DFT results

Within r2SCAN, O3 Te1 in Pm3̄m, No. 221 (spin-unpolarized) is found to have a calculated bandgap of 0.00 eV. As measured, O3 Te1 (VF3-type rhombohedral (phase I, beta-O3 Te1), R-3c) has a band gap of 3.25 eV (powder). O2 Te1 Zn3 in Cmc2₁, No. 36 was studied in r2SCAN+rVV10, where its calculated bandgap equals 0.95 eV. Within HSE06, F6 In1 Si1 Tl1 in P3m1, No. 156 is found to have a calculated bandgap of 4.99 eV. Ca1 Mo1 O6 Ra2 in Fm3̄m, No. 225 was studied in HSE06, where its calculated bandgap equals 3.47 eV.